Q: What does MACE-MPA-0 (machine-learned potential) give for cubic NbV$_{4}$W (F-43m)?
A: The ΔE$_{f}$ is -0.07 eV/atom.

Q: What does PET-OMat-S (machine-learned potential) give for orthorhombic LaRuC$_{2}$ (Cmcm)?
A: The arithmetic mean of the Voigt and Reuss shear moduli is 65.86 GPa, the Young's modulus (Voigt–Reuss–Hill average) is 170.8 GPa, the Poisson's ratio (Hill) is 0.297, the aggregate compressional wave velocity V$_{P}$ is 5.492 km s⁻¹, the speed of sound (shear waves, polycrystal) is 2.952 km s⁻¹ and the Debye temperature from elastic wave velocities is 402.4 K.

Q: What does WC give for trigonal Hf$_{2}$TiGeC$_{4}$ (P3m1)?
A: The mean atomic volume is 14.2 Å^3/atom.

Q: What does PBEsol give for cubic perovskite BaFeO$_{3}$ (remark: without LO-TO splitting)?
A: The highest-frequency Γ mode without LO–TO splitting is 449 cm^-1.

Q: What does RPA@r2SCAN give for trigonal SrAg$_{2}$Se$_{2}$ (P-3m1)?
A: The ΔE$_{f}$ is -1.02 eV/atom.

Task: estimate the r2SCAN result for YZrSb (P4/nmm).
Answer: electrical resistivity at 300 K 43.6 uOhm cm

Q: What does PET-OMAD-S (machine-learned potential) give for tetragonal Ca$_{3}$BiBrCl$_{2}$ (P4/mmm)?
A: The bulk modulus is 33 GPa.

Task: estimate the r2SCAN result for rhombohedral CsScSeTe (R3m).
Answer: effective mass of electrons 0.57 m₀

Q: What does LDA give for In4Te3N (Pm-3m) (remark: doubtful: it includes the strain energy of another functional's geometry)?
A: The ΔE$_{f}$ is 0.27 eV/atom.

Q: What does PBEsol give for hexagonal Eu$_{2}$PdCuP$_{2}$ (P-6m2)?
A: The mean atomic volume is 19.2 Å^3/atom.

Q: What does M08-HX give for cubic Ba$_{2}$AuSb (Fm-3m)?
A: The computed minimum direct energy gap is 3.211 eV.

Task: estimate the MACE-MPA-0 (machine-learned potential) result for TaRuAgNi (Pmmm) (remark: without LO-TO splitting).
Answer: highest-frequency Γ mode without LO–TO splitting 231 cm^-1

Q: What does GW (G0W0@r2SCAN) give for monoclinic Cu$_{2}$SbPS$_{8}$ (C2)?
A: The computed VBM–CBM gap is 1.92 eV.

Q: What does r2SCAN give for V3SnC2 (P63/mmc) (on the lattice of V3AlC2)?
A: The electrical resistivity at 300 K is 34.1 uOhm cm.

Task: estimate the LDA result for SnO (Pmn21) (+2% biaxial strain in the (001) plane) (remark: doubtful: it relaxed to a cell whose proportions differ from the given one's by over 8%; without LO-TO splitting).
Answer: highest-frequency Γ mode without LO–TO splitting 480 cm^-1

Q: What does QSGW give for hexagonal BN (remark: doubtful: the step to a band edge, which was taken from another method's bands, may not hold here)?
A: The computed VBM–CBM gap is 6.85 eV.
Experiment gives BN (P63/mmc) a band gap of 5.96 eV (hexagonal, quasi-direct).

Task: estimate the PBEsol result for tetragonal CeScSi (I4/mmm) (under biaxial strain of -1% in the (001) plane).
Answer: DOS near E$_{F}$ (about ±0.2 eV) 3.030 states/eV per atom, spin polarisation near the Fermi level 47.81 %, highest spin magnetic moment among all atomic sites 0.634 μ_B, ΔE vs. the undeformed cell 1.543 meV atom⁻¹ and average of the two in-plane principal stresses (tension taken as positive) -1.250 GPa
When unstrained CeScSi (P-1) is measured, the ordered moment is 1.51 μB (for Ce, 1.5 K, neutron powder diffraction).

Task: estimate the PBEsol result for tetragonal InGa$_{2}$AsP$_{2}$ (I-4m2).
Answer: effective mass of electrons 0.06 m₀

Task: estimate the N12 result for Ti2Sn (I4/mmm).
Answer: ΔE$_{f}$ -0.44 eV/atom

Task: estimate the PBEsol result for orthorhombic ordered Rb$_{0.5}$K$_{0.5}$NaSe$_{0.5}$S$_{0.5}$ (Imm2).
Answer: arithmetic mean of the Voigt and Reuss shear moduli 11.71 GPa, Young's modulus (Voigt–Reuss–Hill average) 30.01 GPa, highest zone-center phonon frequency of the computed cell 225.6 cm^-1, energy of mixing ΔE$_{mix}$ (reference states: RbKNa$_{2}$Se$_{2}$ and RbKNa$_{2}$S$_{2}$, both in space group P4mm) 3.827 meV atom⁻¹, Poisson's ratio (Hill) 0.282 and aggregate compressional wave velocity V$_{P}$ 3.713 km s⁻¹

Task: estimate the r2SCAN result for monoclinic Bi$_{2}$Si$_{2}$O$_{7}$ (C2/m) (pressure: 12 GPa).
Answer: distance from oxygen to the furthest atom in its first coordination sphere 1.655 angstrom and ΔV/V -13.91 %

Q: What does r2SCAN+D3(BJ) give for monoclinic Sb$_{2}$O$_{3}$ (P2$_{1}$/c) (under biaxial strain of -3.6% in the (010) plane) (remark: doubtful: it relaxed to a cell whose proportions differ from the given one's by over 8%)?
A: The mean atomic volume is 17.4 Å^3/atom.
Measurements on unstrained Sb2O3 (Fd-3m) find a volume of 17.17 Å³/atom (diffraction).

Q: What does r2SCAN give for tetragonal BaAg$_{2}$InSn (I-4m2) (remark: doubtful: the k-mesh, or the interpolation on it, may be too coarse)?
A: The cell length a is 4.719 angstrom and the unit-cell edge length c is 12.11 angstrom.

Q: What does HSE06 give for tetragonal MoRh$_{2}$Al (P4/mmm)?
A: The DOS near E$_{F}$ (about ±0.2 eV) is 0.230 states/eV per atom, the Fermi-surface average of v$_{F}$ is 7.993 10⁵ m/s, the arithmetic mean of the Voigt and Reuss shear moduli is 156.9 GPa, the Young's modulus (Voigt–Reuss–Hill average) is 392.4 GPa, the c$_{11}$ is 519.0 GPa and the c$_{12}$ is 103.0 GPa.